1. Ag4BiPb (space group F-43m): r2SCAN mean atomic volume 21.7 Å³/atom
2. Cs2ScSe4Y (space group P-3m1), +3.6% equibiaxial strain in (11-20): HSE06 mean atomic volume 32.4 Å³/atom
3. Co5TaZn4 (space group P4/mmm): r²SCAN+rVV10 mean atomic volume 12.3 Å³/atom
4. Hg2MgS3 (space group Cc), under uniaxial strain of +1.2% in the [010] direction: MACE-MPA-0 (machine-learned potential) mean atomic volume 25.8 Å³/atom
5. Cd3Pb3Se2Te4 (space group Cm): PBEsol mean atomic volume 31.8 Å³/atom
6. O11Ta2Y4 (space group P-1): r2SCAN mean atomic volume 12.6 Å³/atom
7. Al2CoCuIr2 (space group P4mm): PBEsol mean atomic volume 12.5 Å³/atom
8. Cr2HfN5Ti2 (space group R3m), +0.8% equibiaxial strain in (0001): PET-OMat-S (machine-learned potential) mean atomic volume 9.8 Å³/atom
9. SnTe4Y2 (space group Cm), at a pressure of 0.5 GPa: r2SCAN mean atomic volume 34.8 Å³/atom
10. C2In2TaTi3 (space group P3m1): PBEsol mean atomic volume 14.8 Å³/atom
11. K2Se5 (space group C2/m): HSE06 mean atomic volume 29.7 Å³/atom
12. CGaW2 (space group P63/mmc): MS0 mean atomic volume 13.1 Å³/atom
13. Hg2Mg2Sr (space group I4/mmm), +1.6% equibiaxial strain in (100): PBEsol mean atomic volume 25.8 Å³/atom
14. Br6In2Nb (space group C2/m): PBEsol mean atomic volume 29.7 Å³/atom
15. MgPb3S4 (space group P4/mmm), +1% equibiaxial strain in (001): HSE06 mean atomic volume 25.2 Å³/atom
16. C9H6AuClN3PS3 (space group P-1), at a pressure of 4 GPa: PET-OMat-S+D3(BJ) (machine-learned potential) mean atomic volume 11.6 Å³/atom; vs lab value: C9H6AuClN3PS3 (P-1) at ambient pressure: volume = 14.09 Å³/atom (100 K, diffraction)
17. Ta2GaC MAX phase (space group P63/mmc): optB88-vdW mean atomic volume 14.4 Å³/atom
18. MgGa2SnO6 (space group P-3m1): MACE-MPA-0+D3(BJ) (machine-learned potential) mean atomic volume 12.2 Å³/atom
19. CsMnO4Rb2 (space group I-4): PBEsol+U mean atomic volume 23.0 Å³/atom
20. half-Heusler GePtTi: PET-MAD-S 1.6 (machine-learned potential) mean atomic volume 17.5 Å³/atom
21. Au3AgIn3Sb2 (space group I-4m2), -1% biaxial strain in the (110) plane: r2SCAN mean atomic volume 23.9 Å³/atom
22. Al5MgSc4 (space group P4/mmm), +1.5% equibiaxial strain in (001): PBEsol mean atomic volume 18.9 Å³/atom
23. PdZn4 (space group Immm): BEEF-vdW mean atomic volume 15.2 Å³/atom
24. Gd15GaAl4 (space group R3): PBE+U mean atomic volume 28.9 Å³/atom
25. Au2MnPt9 (space group P4/mmm): PBEsol mean atomic volume 15.1 Å³/atom
26. CoGa8La2 (space group P4/mmm), under uniaxial strain of +1% in the [100] direction: r2SCAN mean atomic volume 19.8 Å³/atom
27. ordered Sr0.25Ca0.75Po (space group Pm-3m): LAK mean atomic volume 37.9 Å³/atom
28. Nb12InAl3 (space group Pmmm), +0.75% uniaxial strain along [010]: SevenNet-l3i5 (machine-learned potential) mean atomic volume 18.1 Å³/atom
29. NbIr3 (space group Pm-3m): PET-OMat-S (machine-learned potential) mean atomic volume 15.2 Å³/atom; vs lab value: volume = 14.72 Å³/atom (diffraction)
30. AlMo5W4 (space group P4/mmm): PET-OMAD-S (machine-learned potential) mean atomic volume 15.4 Å³/atom
31. AlMn4Ti (space group F-43m), -3% equibiaxial strain in (111): PBEsol mean atomic volume 11.6 Å³/atom
32. Al2LaSi2 (space group P4/mmm): r2SCAN mean atomic volume 19.3 Å³/atom